| Formula | Space group | Case | Functional | Remark | Result | experimental value |
|---|---|---|---|---|---|---|
| Si-I (110) surface | - | H-passivated thin film, t = 7.7 Å | HSE06@PBE | - | EA 3.25 eV | - |
| K4ZnP2 | R-3m | (11-20) surface, 14.1 Å film | MACE-MPA-0 (machine-learned potential) | - | E_surf 0.30 J/m^2 | - |
| GeSi3 (11-20) surface | R3m, no. 160 | H-passivated thin film, t = 11.6 Å | GGA-PBEsol | - | IP 4.53 eV | - |
| ruthenium nickel silicide (RuNiSi2) | Pmn21, no. 31 | - | MACE-MPA-0 (machine-learned potential) | - | Hill-averaged shear modulus GH 98.24 GPa; Hill Young's modulus EH 251.5 GPa; polycrystalline Poisson's ratio ν (Hill average) 0.280; aggregate compressional wave velocity VP 6.843 km s⁻¹; shear sound speed (polycrystalline) 3.783 km s⁻¹; ΘD (elastic) 532.9 K | - |
| AlB2P3 | P3m1, no. 156 | - | GGA-PBE | - | a 3.417 Å; c-axis lattice parameter 8.653 Å | - |
| orthorhombic Ca2Ge (010) surface | - | thickness t = 4.8 Å | DFT-LDA | - | IP 1.13 eV | - |
| yttrium scandium aluminum nitride (YSc3AlN5) | Cm, no. 8 | Mn atom occupying a Sc lattice site (Mn_Sc) (site 3 of 3), on 1 of 9 sublattice sites | r2SCAN meta-GGA | - | a 10.52 Å; length of lattice vector b 3.170 Å; c-axis lattice parameter 7.804 Å; average distance from the impurity site to the 6 nearest atoms 2.213 Å; relative variation of the volume per atom -0.777 % | - |
| zirconium hafnium oxide (ZrHfO4) | Pmmn, no. 59 | (010) facet, thickness t = 5.3 Å | GGA-PBE | - | EA 2.26 eV | - |
| Pb2SnS2Te | P3m1, no. 156 | Bi atom occupying a S lattice site (Bi_S) (next to 6 Pb), on 1 of 8 sublattice sites | GGA-PBE | - | a 4.333 Å; c-axis lattice parameter 10.98 Å; average distance from the impurity site to the 6 nearest atoms 3.159 Å; relative variation of the volume per atom 2.215 % | - |
| 2H-AlN | - | Si atom occupying a N lattice site (Si_N), on 1 of 18 sublattice sites | GGA-PBEsol | doubtful: it includes the strain energy of another functional's geometry | energy of substitution 8.34 eV | - |
| yttrium scandium indium nitride (YSc2InN4) | I-4m2, no. 119 | neutral interstitial N (N_i), vs. pure elements, 32 atoms/cell | PET-OMat-S (machine-learned potential) | - | ΔEf 2.46 eV | - |
| tungsten molybdenum oxide (WMoO4) | Cm, no. 8 | - | CHGNet 0.3.0+D3(BJ) (machine-learned potential) | - | lowest zone-center optical phonon frequency (negative if imaginary) 79.11 1/cm | - |
| tantalum tungsten silicide (TaWSi4) | Cmmm, no. 65 | - | r2SCAN+SOC | doubtful: it includes the strain energy of another functional's geometry | heat of formation -0.33 eV/atom | - |
| ScSb3Se4Te2 | Cm | neutral Sb vacancy (site 2 of 3), 30-atom cell, from the pure elements | PBE+D3(BJ) | - | ΔEf 2.00 eV | - |
| CdMnSeTe | R3m, no. 160 | - | GGA-PBE | not the ground state; doubtful | CBM effective mass 0.74 m0 | - |
| GaAlPSb | R3m, no. 160 | neutral Ga antisite on the Al site (Ga_Al), 28 atoms/cell | RPBE | - | electronic density of states near the Fermi level (within about 0.4 eV) 0.045 states/eV per atom | - |
| CuAu-type LiBi | - | - | r2SCAN meta-GGA | - | a 3.343 Å | a = 3.368, c = 4.256 Å (CuAu (L1_0) type, room-temperature modification, 2-atom tetragonal cell) |
| Ti4Fe8SnC3 | Pm-3m | - | r2SCAN meta-GGA | doubtful: the cell and its end members may not have kept one structure | mixing energy relative to TiFe2Sn and TiFe2C in the Fm-3m structure 140.9 meV per atom | - |
| MgZn4O5 | C2/m | (100) surface, 4.3 Å film | SevenNet-0 (machine-learned potential) | - | E_surf 1.55 J/m^2 | - |
| Ge2Si3 | Cm, no. 8 | - | vdW-DF-cx | - | calculated largest Eg near the Fermi energy 0.525 eV; calculated E_gap (HOMO-LUMO) 0.525 eV | - |
| hafnium niobium nitride (Hf5Nb3N8) | P2/m, no. 10 | - | GGA-PBE | - | a 6.427 Å; length of lattice vector b 4.484 Å; c-axis lattice parameter 7.077 Å | - |
| rutile HfO2 (001) surface | - | thickness t = 6.4 Å | r2SCAN meta-GGA | - | IP 6.72 eV | - |
| GeO2 | I41/amd | - | revPBE+D3(BJ) | - | mean atomic volume 10.8 Å^3/atom | GeO2 (P42/mnm): volume = 9.23 Å³/atom (diffraction) |
| calcium magnesium antimonide (CaMg2Sb2) | P-3m1, no. 164 | (10-11) facet, thickness t = 7.1 Å | GGA-PBE | doubtful: it includes the strain energy of another functional's geometry | E_surf 0.68 J/m^2 | - |
| Al2AsPO8 | I-4, no. 82 | neutral Al vacancy (V_Al), 24 atoms/cell | RPBE | - | net μ_spin per cell 3 μB; largest local spin magnetic moment μ_spin 0.451 μB | - |
| InGaAsSb | Pm, no. 6 | - | mBJ | - | calculated band gap 0.30 eV | - |
| Ti2GeSi3 (100) surface | C2, no. 5 | thickness t = 4.2 Å | GGA-PBE | - | electronic density of states near the Fermi level (within about 0.2 eV) 0.644 states/eV per atom | - |
| CsNC (010) surface | Amm2, no. 38 | thickness t = 17.2 Å | r2SCAN+D4 | - | E_surf 0.19 J/m^2 | - |
| cadmium mercury calcium sulfide (CdHgCa2S4) | P3m1, no. 156 | P atom occupying a S lattice site (P_S) (next to 1 Ca and 3 Cd), doped with 25% phosphorus | GGA-PBEsol | doubtful | net μ_spin per cell 0.183 μB; largest local spin magnetic moment μ_spin 0.055 μB | - |
| W4Mo intermetallic | C2/m, no. 12 | (100) facet, thickness t = 19.3 Å | EAM (force field) | - | E_surf 3.10 J/m^2 | - |
| zinc-blende InSb (110) surface | F-43m, no. 216 | thickness t = 11.7 Å | DFT-LDA | - | calculated band gap 0.40 eV | bulk InSb (ZnS type, F-43m): band gap = 0.17 eV (298 K) |
| niobium phosphide (NbP) | P63/mmc, no. 194 | - | GGA-PBEsol | - | electronic density of states near the Fermi level (within about 0.4 eV) 0.411 states/eV per atom | - |